Computed values

Ca3Y7Ge6 in #149 by r²SCAN -> atomic volume 25.7 Å³/atom
Sc5AlN6 in #12 by r²SCAN -> computed band gap Eg 0.62 eV
FeTi4Sn3O16 in #65 by r2SCAN+U -> computed minimum direct band gap 0.69 eV
FeRh (102) surface in #129 by r²SCAN -> electron work function 4.76 eV
Zr15WO9N16 in #146, neutral missing N atom by r²SCAN -> change in net spin moment caused by a single vacancy 0.00 μ_B
GeS2 in #14 by HSE -> formation energy -0.41 eV per atom [lab value: GeS2 (phase not stated): formation enthalpy = -125.4 kJ/mol (298 K)]
Sr4Be4Ge19 in I-43m by HSE -> computed minimum direct band gap 0.53 eV, computed Eg (with SOC) 0.51 eV
CaSnO3 in #148 by DD-RSH-CAM -> computed band gap energy Eg from DD-RSH-CAM 6.32 eV [lab value: band gap = 4.4 eV (powder, optical absorption)]
Pt9Al (201) surface in #2 by r²SCAN -> E_surf 1.63 J/m²
YPd5Hg2 in I4/mmm by r²SCAN -> density 12.15 g/cm³, E_hull (compound itself excluded from the hull) 31 meV/atom, energy of cohesion 3.72 eV per atom, density of states at the Fermi energy 0.41 per eV per atom
Sr16W7SeO40 in Pm by r2SCANh -> formation energy -2.83 eV per atom
Sn(SO4)2 in #14, face: (0 1 0), atoms: as cut by a search for surface states (r2SCAN) -> computed total extent of surface states into the band gap 2.43 eV, computed energy by which filled surface states extend into the bandgap 1.85 eV, computed extent of unoccupied surface states into the band gap 0.59 eV